orthorhombic PbO₂ (lead dioxide) (Pnma), tin-for-lead substitution, 1 in 8 by r2SCAN+SOC -> electronic DOS in a window of about ±0.4 eV centered on the Fermi energy 0.446 states/eV per atom
powellite (calcium molybdate), lutetium-for-calcium substitution, 12.5% Lu by PBEsol (remark: doubtful: the moment doesn't fit the electron count, so bands are partly filled on this k-mesh) -> net spin magnetic moment per cell 0.782 μB, largest local magnetic moment (spin contribution) 0.143 μB
Ta2MoAlN2 (P4/nmm), neutral N vacancy (next to 1 Al and 5 Ta), 48-atom cell by PBEsol -> electronic DOS in a window of about ±0.4 eV centered on the Fermi energy 0.348 states/eV per atom
cubic barium zirconate (Pm3̄m) by PBEsol -> modulus of rigidity (Hill average) 98.24 GPa, aggregate Young's modulus Y (VRH) 245.5 GPa, C11 325.5 GPa, C12 82.29 GPa, C44 85.14 GPa, Poisson's ratio (Voigt–Reuss–Hill average) 0.249; vs experiment: shear modulus = 103 GPa (cubic perovskite), Young's modulus = 243 GPa, Poisson's ratio = 0.31
wolframite-type magnesium molybdate, palladium-for-magnesium substitution, 1 in 4 by r²SCAN -> energy of substitution 6.12 eV
tetragonal CdAs₂ (cadmium diarsenide) (I4₁22), hafnium-for-cadmium substitution, 1 in 8 by LDA (remark: doubtful: it includes the strain energy of another functional's geometry) -> energy of substitution 0.60 eV
tetragonal NbIr₂Rh (P4/mmm) by mBEEF -> electronic DOS in a window of about ±0.4 eV centered on the Fermi energy 0.429 states/eV per atom
Cu3N (Pm-3m), Sn substituting for Cu, 1 in 24 by LDA (remark: doubtful: it includes the strain energy of another functional's geometry) -> energy of substitution 0.66 eV